Calculated properties

crystal  symmetry  case  theory  remark  result  measured
PdSeS  Pca2$_{1}$  (100) face, 8.7 Å thick film  DFT-PBE  doubtful: it includes the strain energy of another functional's geometry  surface energy 0.48 J/m2  -
M'-type TaLuO$_{4}$  -  -  DFT-PBEsol  -  static dielectric constant 18.0  static permittivity = 16.2 (M'-type fergusonite, P2/a, ceramic, 300 K, infrared reflectivity fit)
Si$_{2}$CGe  P3m1  -  DFT-PBEsol  -  density of states within about 0.4 eV of the Fermi level 0.220 states/eV per atom  -
GaBAs$_{2}$  R3m  (11$\bar{2}$0) face, 7.5 Å thick film  HSE06@PBE  -  electron affinity 4.01 eV  -